{"compound": "Nb6FeSn2", "space_group": "P31m, trigonal", "method": "DFT-PBEsol", "D(E) averaged from about 0.4 eV below to about 0.4 eV above EF [states/eV per atom]": 0.797}
{"compound": "angelellite (Fe4As2O11)", "space_group": "P-1", "method": "r2SCAN+rVV10", "remark": "not the ground state", "maximum atom-resolved spin moment [μ_B]": 4.044, "observed": "ordered moment 3.34 μB (for Fe, neutron powder diffraction)"}
{"compound": "BaPo", "space_group": "Fm-3m", "system": "(110) surface, 7.5 Å film", "method": "hybrid DFT (HSE06)", "⟨dNN⟩ [Å]": 3.537, "film thickness (nucleus to nucleus) [Å]": 5.091, "minimum interatomic distance [Å]": 3.481}
{"compound": "HfZr3S6", "space_group": "C2/m", "system": "Te substituting for S (site 2 of 2), 1 in 18", "method": "r2SCAN+SOC", "remark": "doubtful: it includes the strain energy of another functional's geometry", "substitutional energy [eV]": 1.77}